orthorhombic dicalcium cuprate (Ca₂CuO₃) in Immm, -1% [100] uniaxial strain by PET-OMat-S (machine-learned potential) → V/N 12.7 Å³ per atom; vs lab value: unstrained Ca2CuO3 (Immm): volume 12.56 Å³/atom (diffraction)
orthorhombic ordered Rh₃As₀.₅P₁.₅ in Fmm2 by PET-MAD-S 1.6 (machine-learned potential) → frequency of the highest optical mode at Γ in the computed cell 419.4 cm^-1